Task: estimate the GGA-PBEsol result for neutral V_N (site 6 of 6) in In2AlN3 in P3m1 (36-atom cell, from the pure elements) (remark: doubtful).
Answer: defect formation energy 3.51 eV

Q: What does MS2 give for the B1 RbCl (001) surface (16.7 Å film) (remark: doubtful: it includes the strain energy of another functional's geometry)?
A: The surface energy is 0.12 J/m2.

Q: What does HSE06@PBE give for the ordered GaP0.5As0.5 (11-20) surface in P3m1 (3.9 Å film)?
A: The electron affinity is 3.49 eV.

Task: estimate the rev-vdW-DF2 result for a nanosheet of CdI2-type CoO2 (1 layer).
Answer: cleavage energy 0.36 J/m2

Task: estimate the GGA-PBEsol result for Pb2HfTiO6 in P4/mmm.
Answer: density 9.469 g/cm³, mean distance to the nearest neighbour 2.143 Å, lattice constant a 5.658 Å, lattice constant c 4.036 Å and mean distance from Pb to its 12 nearest neighbours 2.838 Å

Q: What does PBE+D3(BJ) give for a nanosheet of Ga2Te2ClI in P2/m (4 layers)?
A: The cleavage energy is 0.24 J/m2.

Q: What does MS2 give for Cd3ZnTe2Se2 in Cmm2 (remark: doubtful: it includes the strain energy of another functional's geometry)?
A: The energy of mixing from Cd3ZnSe4 and Cd3ZnTe4 in the P-43m structure is 15.00 meV/atom.

Task: estimate the GGA-PBE result for RuNiAl2 in Fm-3m.
Answer: lattice constant a 5.898 Å

Q: What does GGA-PBEsol give for the ordered Ba0.75Sr0.25 (110) surface in Fm-3m (13.7 Å film)?
A: The surface energy is 0.37 J/m2.

Task: estimate the GGA-PBEsol result for a (11-20)-cut slab of ordered In0.5Al0.5N (about 8 Å thick (on the ordered crystal's own axes), with Ga for the outermost In).
Answer: mean distance to the nearest neighbour 1.902 Å, height between the outermost atoms 6.761 Å and distance from a replaced site to the nearest atom of the rest of the film 1.845 Å

Q: What does GGA-PBEsol give for Al6P4SbAs in Cm?
A: The energy of mixing from Al3P2As and Al3P2Sb in the Imm2 structure is 5.296 meV/atom.

Task: estimate the PBE+D3(BJ) result for Cd3HgSeS3 in Pm (remark: doubtful: it includes the strain energy of another functional's geometry).
Answer: energy of formation -0.52 eV/atom

Q: What does SevenNet-l3i5 (machine-learned potential) give for BaSrTiSnO6 in I-4?
A: The elastic Debye temperature is 510.4 K.

Q: What does GGA-PBEsol give for the Ga2AlAs3 (010) surface in Imm2 (18.1 Å film)?
A: The calculated band gap is 0.80 eV.

Q: What does SevenNet-0 (machine-learned potential) give for neutral V_Al in ordered Al0.75In0.25N in Pm-3m (32-atom cell, from the pure elements)?
A: The defect formation energy is 5.13 eV.

Task: estimate the GGA-PBE result for Ge_Sn in CdI2-type SnSe2 (1 in 9) (remark: doubtful: it includes the strain energy of another functional's geometry).
Answer: substitution energy 0.78 eV

Q: What does MACE-MPA-0 (machine-learned potential) give for TiV2W3N6 in Imm2?
A: The volume is 9.5 Å³/atom.

Task: estimate the HSE result for ε-InSe in P-6m2.
Answer: calculated widest gap near the Fermi level 1.047 eV and calculated gap between filled and empty levels 1.047 eV
When it is measured, the band gap is 1.31 eV (4 K, near-band-edge photoluminescence peak).

Q: What does rev-vdW-DF2 give for Sb4SeTe5 in C2/m?
A: The calculated band gap is 0.00 eV.

Task: estimate the GGA-PBEsol result for neutral V_Br in CaH12O6Br2 in P321 (42-atom cell, from the pure elements).
Answer: defect formation energy 3.98 eV

Q: What does PET-OMAD-S (machine-learned potential) give for CuInO2 in R3m?
A: The volume is 13.5 Å³/atom.
Experiment gives CuInO2 (R-3m) a volume of 13.60 Å³/atom (diffraction).

Task: estimate the DFT-LDA result for the (11-20) surface of CdZnSe2 in P3m1 (6.3 Å film).
Answer: surface energy 0.42 J/m2

Q: What does r²SCAN give for Ti2Cu in I4/mmm?
A: The energy of formation is -0.12 eV/atom.
In experiments on Ti2Cu (I4/mmm), the formation enthalpy is -0.08499 eV/atom (calorimetry).

Q: What does DFT-LDA give for HfZrV2Te8 in P2/m?
A: The net moment is 0.00 μB/atom.